According to r2SCAN+U, copper peroxide (#205) has a formation energy of -0.15 eV per atom.

At the r2SCAN+U+rVV10 level, Ag1 Co1 F5 (#15) shows a volume of 13.2 Å³ per atom. Measurements on it find a volume of 13.41 Å³/atom (293 K, diffraction).

According to r2SCAN+rVV10, Ga2 Ni1 Sb3 (#6) has a density of 6.38 g/cm³, an energy above competing phases of 74 meV/atom, a cohesive energy of 3.39 eV/atom and a states at Fermi level of 0.21 per eV per atom.

According to r2SCAN, Au1 Pd2 V1 (#139) has a bulk modulus of 171 GPa.

At the r2SCAN level, zinc(II) oxide (#217) shows a density of 4.55 g/cm³, an energy above competing phases of 153 meV/atom and a cohesive energy of 3.61 eV/atom. Experiment gives ZnO (P63mc) a cohesive energy of 174 kcal/mol (four-coordinate structure). Experiment gives ZnO (zincite, P63mc) a density of 5.67 g/cm³.

According to r2SCAN+U, B1 Ni1 O4 Y1 (#11) has a largest atomic moment of 1.66 μB, a magnetisation of 0.00 T and a lead of parallel spins over the best other order of -3 meV per magnetic atom.

According to r2SCAN, Sr3Y2Fe2Nb2As2N6S (I4/mmm) has a magnetic moment of 0.00 μB per atom.

According to r2SCAN, the (110) surface of Mn2TiAl (Fm-3m) has a work function of 4.28 eV.